Calculated properties

Crystal, Space group, Case, Theory, Remark, Result, measured
MoBiCrSb3, Pm, +2.4% uniaxial strain along [100], PW91, -, "near-Fermi-level density of states (DOS, window half-width ≈ 0.2 eV) 0.445 states/eV per atom; spin polarization ratio near the Fermi energy -24.06 %; max. atomic spin moment m_s 3.597 Bohr magnetons", -
HfTiO4, Pmmn, at 20 GPa, DFT (PBE), -, cell volume per atom 9.7 Å^3/atom, -
Mg3HgS3Te, Cm, -, PBE+D3, -, cell volume per atom 25.7 Å^3/atom, -
ZrTiO4, P2/c, -, DFT (PBEsol), -, cell volume per atom 12.8 Å^3/atom, -
Z phase (CrNbN), -, -0.5% biaxial strain in the (001) plane, DFT (PBE), -, lowest Γ-point phonon frequency excluding acoustic modes (imaginary reported as negative) 136.6 1/cm, -
Si2GeN4, P2_1/m, "+2% uniaxial strain along [010], other dimensions held", PBE+D3(BJ), -, harmonic mean of the directional hole effective masses 1.103 m₀, -
Cu9CoPt2, P4/mmm, -, MACE-MPA-0 (machine-learned potential), without LO-TO splitting, top zone-centre optical mode 225 1/cm, -
GeO2, I-4m2, -1% biaxial strain in the (100) plane, DFT-LDA, -, cell volume per atom 16.0 Å^3/atom, unstrained GeO2 (P42/mnm): volume 9.21 Å³/atom (diffraction)
MnCo, P-6m2, -3% uniaxial strain along [0001], MEAM (force field), -, "strain energy E_s 6.193 meV atom⁻¹; σ (uniaxial, tension positive) -5.742 GPa", -
BaLiH3, Pm-3m, -, DFT-LDA, -, Poisson's ratio ν_H in the Hill approximation 0.123; longitudinal wave velocity of the polycrystalline aggregate 5.080 km s⁻¹; polycrystalline shear wave velocity 3.329 km s⁻¹; elastic Debye temperature θ_D 476.1 K, -
ZrVSi2, Pmmm, -, PET-OMAD-S (machine-learned potential), -, polycrystalline shear modulus in the Voigt-Reuss-Hill approximation 58.70 GPa; Young's modulus (Voigt–Reuss–Hill average) 154.6 GPa; Poisson's ratio ν_H in the Hill approximation 0.317; longitudinal wave velocity of the polycrystalline aggregate 6.326 km s⁻¹; polycrystalline shear wave velocity 3.274 km s⁻¹; elastic Debye temperature θ_D 442.1 K, -
W2S3Se, -, sheet, HSE03, doubtful, electron affinity 3.81 eV, -